Simulation summary

PdBr2 in R-3m, #166 by DFT-HSE06 → calculated bandgap energy 0.00 eV
VW2MoS8 in P3m1, at 1 GPa by DFT-PBE → magnetic moment per atom 0.06 μB/atom
In7GaTe4Se4 in Pm, #6 by PBE0@PBE (remark: doubtful: a single step from semilocal orbitals may not be sound here) → calculated minimum vertical band gap 1.257 eV
WMoSeTe2S in P3m1, #156, +0.5% biaxial strain in the (0001) plane by rev-vdW-DF2 → lattice strain Δd/d_0 of the (0001) planes -0.233 %
PdNi2 in Immm, -1% biaxial strain in the (010) plane by SevenNet-l3i5 (machine-learned potential) → E_strained − E_unstrained 0.959 meV per atom, mean biaxial stress (tension positive) -1.258 GPa
Hf3PtS3Se5 in P3m1, #156 by MACE-MPA-0+D3(BJ) (machine-learned potential) → Hill-averaged shear modulus G_H 21.70 GPa, VRH-averaged elastic modulus E 55.94 GPa, second-order elastic constant C11 128.3 GPa, second-order elastic constant C12 31.82 GPa, second-order elastic constant C13 16.69 GPa, second-order elastic constant C33 52.63 GPa
AgTaS3 in Amm2 by DFT (LDA) → formation energy per atom -0.68 eV/atom
AlN, +3.6% shear strain between [0001] and [1-100] by DFT-HSE06 → calculated minimum vertical band gap 5.335 eV [experiment: unstrained AlN (2H, P63mc): band gap = 6.2 eV (direct)]
LiC in Immm, #71, +2% biaxial strain in the (001) plane, other dimensions held by DFT-PBE → mean NN distance 1.747 Å, shortest C–neighbor distance in the first coordination shell 1.260 Å, maximum distance from C to its first-shell neighbors 1.260 Å
ScPb2NbO6 in Amm2 by TPSS → calculated bandgap energy 2.50 eV [experiment: ScPb2NbO6 (alloy, Pm-3m): band gap = 3.2 eV (optical absorption edge)]
Pd6Ge2Si in P-6, #174 by PET-MAD-S 1.6 (machine-learned potential) → formation energy per atom -0.57 eV/atom
TiSi2C3 in P3m1, #156 by DFT-PBEsol (remark: doubtful) → electron band mass 0.87 m₀
α-Sn in Fd-3m by B3PW91 → calculated bandgap energy 0.00 eV [experiment: band gap = 0.0 eV (α, 300 K)]
Si3GeSn2 in Imm2, #44, +3% uniaxial strain along [010] by DFT-PBEsol → lattice parameter along the a axis 4.043 Å, unit cell dimension b 4.263 Å, unit-cell parameter c 17.47 Å, theoretical density 4.350 g/cc, mean NN distance 2.474 Å, shortest Si–neighbor distance in the first coordination shell 2.399 Å
W3Ag in P2/m, #10 by PET-OMAD-S (machine-learned potential) → formation energy per atom 0.44 eV/atom
Fe2Si3 in P-4c2, +1.5% uniaxial strain along [100] by DFT-PBEsol → unit-cell parameter c 8.356 Å, theoretical density 5.566 g/cc, mean NN distance 2.198 Å, shortest Si–neighbor distance in the first coordination shell 2.183 Å, maximum distance from Si to its first-shell neighbors 2.442 Å, strain averaged over the two transverse directions -0.586 %